Calculated properties

HISS run on NaCuMgSnSe₄ (I4̄) finished: theoretical direct band gap = 2.116 eV, hole eff. mass (directional harmonic avg.) = 0.950 m_0
HSE06 hybrid DFT run on ordered Mg₀.₂₅Zn₀.₇₅Te (R3m) finished: theoretical direct band gap = 2.228 eV [observed: Mg0.25Zn0.75Te (alloy, F-43m): band gap 2.4 eV (UV-vis-NIR transmittance)]
MACE-MPA-0 (machine-learned potential) run on RuLiZn₂ (P4/mmm) finished: min. optical phonon freq. at Γ (imag. as negative) = 103.0 cm^-1
AM05 run on In₅NP₂As₂ (R3m), -2.4% biaxial strain parallel to (0001) finished: strain energy Es = 11.55 meV per atom, half-trace of the in-plane stress tensor (compression negative) = -3.168 GPa
DFT (PBEsol) run on Al₇P₂As₃N₂ (R3m) finished: mean atomic volume = 18.3 Å^3/atom
DFT (PBEsol) run on Ti₂AlN (C2/m) finished: mean atomic volume = 13.0 Å^3/atom
DFT (PBEsol) run on Hf4SnPbAs6 (I-42m) finished: ρ = 10.33 g/cc, mean distance to the closest neighbouring atom = 2.751 Å, lattice constant a = 5.408 Å, unit-cell parameter c = 16.37 Å, mean bond length between the Sn site and its 8 nearest neighbours = 2.846 Å
DFT (PBEsol) run on HfPb₂GeO₈ (Immm) (remark: doubtful: the gap is so narrow that the bands may be inverted) finished: electron effective mass m* = 0.17 m_0
SevenNet-l3i5 (machine-learned potential) run on TiTa₂W (C2) finished: highest zone-center phonon frequency of the computed cell = 226.5 cm^-1, mixing energy relative to TiW₃ and TiTa₃ in the Immm structure = -69.73 meV per atom
LC-ωPBE run on Au₂ZnSiS₄ (I4̄) finished: theoretical band gap Eg = 6.83 eV
r2SCAN+SOC run on RhPdAs (P4/nmm) finished: mean atomic volume = 15.5 Å^3/atom
r2SCAN meta-GGA run on palmierite-type Ba₃P₂O₈ finished: lattice constant a = 5.613 Å, unit-cell parameter c = 21.06 Å, ρ = 5.219 g/cc, mean distance to the closest neighbouring atom = 1.808 Å [observed: a = 5.604 Å (single crystal, single-crystal diffraction), density 5.25 g/cm³]
DFT (PBEsol) run on KRb₂Cu₃P₂ (R3̄m) finished: C13 = 21.14 GPa, C33 = 53.08 GPa, C44 = 11.45 GPa, ν (Hill average) = 0.347, longitudinal acoustic velocity (polycrystalline average) = 3.160 km s⁻¹, polycrystalline transverse sound velocity = 1.528 km s⁻¹
DFT-LDA run on La₂AlTe (P4/mmm) finished: mean atomic volume = 31.3 Å^3/atom
r2SCAN meta-GGA run on Pt₆AuAs (Fm3̄m), constrained to the Pt₆AuSb lattice finished: electronic DOS in a window of about ±0.2 eV centered on the Fermi energy = 0.962 states/eV per atom
DFT (PBEsol) run on Ti₆Si₂As (P6̄2m) finished: bulk modulus B0 = 151 GPa
WC run on NbRu₃ (I4/mmm), constrained to the NbAl₃ lattice finished: electronic DOS in a window of about ±0.2 eV centered on the Fermi energy = 1.287 states/eV per atom, avg. Fermi velocity vF = 3.733 10⁵ m/s
HSE12s run on CaZnSi2N4 (I-4) finished: theoretical direct band gap = 4.687 eV
r2SCAN meta-GGA run on Nb2W3Mo4 (P-3m1), +0.5% biaxial strain in the (0001) plane finished: min. optical phonon freq. at Γ (imag. as negative) = 119.1 cm^-1
r2SCAN meta-GGA run on PdCuO₂ (R3̄m) finished: min. optical phonon freq. at Γ (imag. as negative) = 151.8 cm^-1
DFT (PBEsol) run on MgGaAlSe₂Te₂ (C2) finished: theoretical band gap Eg = 1.58 eV
DFT (PBEsol) run on Sr₄O₂I₃Br (Cm) finished: modulus of rigidity (Hill average) = 9.57 GPa, VRH-averaged elastic modulus E = 25.90 GPa, highest zone-center phonon frequency of the computed cell = 453.4 cm^-1, mixing energy relative to Sr₂OI₂ and Sr₂OBr₂ in the Ibam structure = 6.964 meV per atom, ν (Hill average) = 0.354, longitudinal acoustic velocity (polycrystalline average) = 2.994 km s⁻¹
PET-OMat-S (machine-learned potential) run on In₄Sn (C2/m), ε_biax = +1.5% in the (001) plane, all other strains zero finished: strain energy Es = 2.824 meV per atom, half-trace of the in-plane stress tensor (compression negative) = 1.056 GPa
DFT (PBEsol) run on ordered Rb₂Se₀.₅S₂.₅ (Cm) (remark: doubtful) finished: low-frequency dielectric constant = 7.9
r2SCAN meta-GGA run on CaRu₂Ga₃ (P6/mmm) finished: enthalpy of formation = -0.39 eV per atom
r2SCAN meta-GGA run on Co₃CuAl₄ (P4/mmm) finished: mean atomic volume = 11.6 Å^3/atom
rev-vdW-DF2 run on Ti₅WCu₂ (I4/mmm) finished: electronic DOS in a window of about ±0.2 eV centered on the Fermi energy = 1.336 states/eV per atom
DFT-LDA run on ordered PdGe₀.₂Si₀.₈ (P4/mmm) (remark: doubtful: it includes the strain energy of another functional's geometry) finished: enthalpy of formation = -0.34 eV per atom
DFT-LDA run on α-quartz SiO₂, uniaxial strain ∥ [0001]: +0.5% finished: mean atomic volume = 12.2 Å^3/atom [observed: unstrained SiO2 (P3121): volume 12.58 Å³/atom (diffraction)]
SevenNet-l3i5+D3(BJ) (machine-learned potential) run on Na₂AgF₃ (Immm) finished: min. optical phonon freq. at Γ (imag. as negative) = 76.20 cm^-1
r2SCAN meta-GGA run on Cd₅Sn₃Se₈ (R3̄m) finished: lattice constant a = 8.236 Å, unit-cell parameter c = 20.07 Å, ρ = 6.547 g/cc, mean distance to the closest neighbouring atom = 2.876 Å
r2SCAN+rVV10 run on ordered Cd₀.₂Zn₀.₈Se (I4̄m2) finished: theoretical band gap Eg = 1.59 eV [observed: Cd0.2Zn0.8Se (alloy, zincblende, F-43m): band gap 2.37 eV (film, 300 K, spectroscopic ellipsometry)]